## AgAuTe4 [P2/c, #13]
PBE+D3 results
isotropic shear modulus: 23.9 GPa
Young's modulus (isotropic average): 59.8 GPa
isotropic Poisson's ratio: 0.252
elastic tensor component C11: 67.3 GPa
elastic tensor component C12: 33.6 GPa
elastic tensor component C13: 22.7 GPa

## CaB3O3(OH)5·4H2O [P21/c, #14]
r2SCAN meta-GGA results
ΔHf: -1.64 eV atom⁻¹

## chalcostibite CuSbS2
LAK results
V/N: 23.1 Å3/atom
expt.: volume 20.70 Å³/atom (diffraction)

## Ta4AlC3 [P63/mmc]
r2SCAN meta-GGA results
V/N: 12.8 Å3/atom
expt.: volume 12.64 Å³/atom (293 K, diffraction)

## CsCl-type CsBr [Pm-3m]
SCAN results
a: 4.302 Å
expt.: a = 4.287 Å (CsCl type, 288 K)

## CeCu2Si2 [I4/mmm]
rVV10 results
a: 4.115 Å
length of lattice vector c: 9.857 Å
expt.: a = 4.1, c = 9.91 Å (X-ray powder diffraction)

## CeB6 [Pm-3m, #221]
vdW-DF-cx results
longitudinal elastic wave velocity: 8.26 km s⁻¹
vT: 4.96 km s⁻¹
T_Debye: 732 K
expt.: Debye temperature 381 K (298 K, from elastic constants, derived from measured elastic constants)

## tetragonal Mn2B [I4/mcm, #140]
vdW-DF-cx results
a: 5.027 Å
length of lattice vector c: 4.090 Å
expt.: a = 5.15, c = 4.21 Å (CuAl2 type (C16))

## CdCl2 [R-3m, #166]
HSE06 hybrid DFT results
V/N: 29.2 Å3/atom
expt.: volume 24.94 Å³/atom (diffraction)

## Eu3In2P4 [Pnnm, #58]
DFT (PBE) results
ΔHf: -0.89 eV atom⁻¹

## Tl2Cu2SnS4 [Ibam]
r²SCAN+D3 results
ΔHf: -0.41 eV atom⁻¹

## CaTi2O4-type MgCr2O4
PBE+U results
V/N: 9.7 Å3/atom
expt.: MgCr2O4 (Fd-3m): volume 10.32 Å³/atom (293 K, diffraction)

## zincblende HgSe [F-43m, #216]
vdW-DF2 results
longitudinal elastic wave velocity: 2.59 km s⁻¹
vT: 1.20 km s⁻¹
T_Debye: 122 K
expt.: Debye temperature 151 K

## delafossite CuGaO2 [R-3m]
rVV10 results
ΔHf: -1.44 eV atom⁻¹

## chalcopyrite AgInS2 [I-42d]
optB86b-vdW results
ΔHf: -0.43 eV atom⁻¹

## zircon-type HoVO4
HSE06+D3 results
isotropic shear modulus: 57.6 GPa
Young's modulus (isotropic average): 153 GPa
isotropic Poisson's ratio: 0.333
elastic tensor component C11: 282 GPa
elastic tensor component C12: 54.4 GPa
elastic tensor component C13: 94.3 GPa
expt.: C11 246.4 GPa

## pyrite-type OsS2 [Pa-3, #205]
r²SCAN+rVV10 results
ΔHf: -0.53 eV atom⁻¹
expt.: formation enthalpy -146.4 kJ/mol (298 K)

## molybdite (MoO3)
r²SCAN+rVV10 results
V/N: 12.4 Å3/atom
expt.: volume 12.68 Å³/atom (diffraction)

## BiSbTeSe2 [R3m, #160]
B3LYP results
remark: it relaxed far from the starting structure
calculated minimum direct energy gap: 1.93 eV
expt.: BiSbTeSe2 (alloy, R-3m): band gap 0.16 eV (300 K, onset of infrared transmittance)

## aragonite-type SrCO3
r²SCAN0 results
V/N: 12.8 Å3/atom
expt.: volume 12.84 Å³/atom (diffraction)

## Eu3S4 [I-43d, #220]
r²SCAN+D4 results
Eu spin moment: 6.47 μ_B

## KOH [P21/c, #14]
MS2 results
calculated minimum direct energy gap: 4.25 eV

## OsSb2 [Pnnm], on the r2SCAN structure
LC-ωPBE results
calculated E_gap: 4.92 eV
expt.: band gap 0.2 eV

## calcite-type MnCO3
DFT (PBEsol) results
a: 4.745 Å
length of lattice vector c: 15.394 Å
expt.: a = 4.773, c = 15.642 Å (295 K, diffraction)